Computed values

delta′-niobium mononitride, +2.4% uniaxial deformation along [0001] by PET-MAD-S 1.6 (machine-learned potential) => E_strained − E_unstrained 11.09 meV per atom, tension-positive uniaxial stress 14.12 GPa
CdSeO4 (cadmium selenate) (space group F-43m), at 1.5 gigapascals by DFT-LDA => mean atomic volume 26.0 Å³ per atom
MnBPO5 (space group P3_121) by r²SCAN => net magnetization 0.21 μB/atom
gallium antimonide-I by MS2 (remark: doubtful: the result may have an error that comes from the set-up or the analysis) => Hill-averaged shear modulus GH 10.40 GPa, Young's modulus E in the Hill approximation 28.79 GPa, elastic modulus C11 52.14 GPa, elastic modulus C12 36.11 GPa, elastic modulus C44 12.37 GPa, Poisson's ratio (Hill) 0.384; vs experimental value: shear modulus 35.4 GPa (zincblende, isotropic polycrystal average), Young's modulus 76 GPa (sphalerite), C11 88.39 GPa (single crystal, 298 K), C12 40.23 GPa (cubic), C44 43.16 GPa (298 K, ultrasonic wave velocities), Poisson's ratio 0.248 (isotropic average of measured elastic constants)
GaAl2PAs2 (space group P3m1), at 1.5 gigapascals by HSE06@PBE => computed smallest valence-to-conduction band gap at the same k-point 2.333 eV
alpha-sodium hydroxide (space group Cmcm), -0.5% uniaxial deformation along [100] by GGA-PBE => computed band gap 2.84 eV
M'-YTaO4 (space group P2/c), started as P2/c by GGA-PBEsol => mean atomic volume 12.1 Å³ per atom; vs experimental value: volume 12.25 Å³/atom (diffraction)
ZrAl (space group R-3m) by GGA-PBE => crystal density 4.867 g/cm3, mean nearest-neighbor separation 3.023 angstrom, unit-cell parameter a 3.088 angstrom, lattice parameter c 14.65 angstrom, mean Zr-site bond distance (CN = 12) 3.056 angstrom; vs experimental value: ZrAl (Cmcm): density 5.022 g/cm³ (X-ray density)
cadmium zinc sulfide (Cd3Zn2S5) (space group R3m) by PBE+SOC (remark: doubtful: it includes the strain energy of another functional's geometry) => formation energy -0.67 eV/atom
CoSeO3F (space group P21/c) by PBE+U => unit-cell parameter a 4.932 angstrom, length of lattice vector b 5.284 angstrom, lattice parameter c 12.50 angstrom, conventional-cell β 107.0 °
Cs2CdSeSO6 (space group R3m), at 1.5 GPa by DFT-LDA => me* 0.63 m₀
GeSi2N4 (space group R3m), +1.5% uniaxial deformation along [0001] by GFN1-xTB (tight binding) => mean atomic volume 9.5 Å³ per atom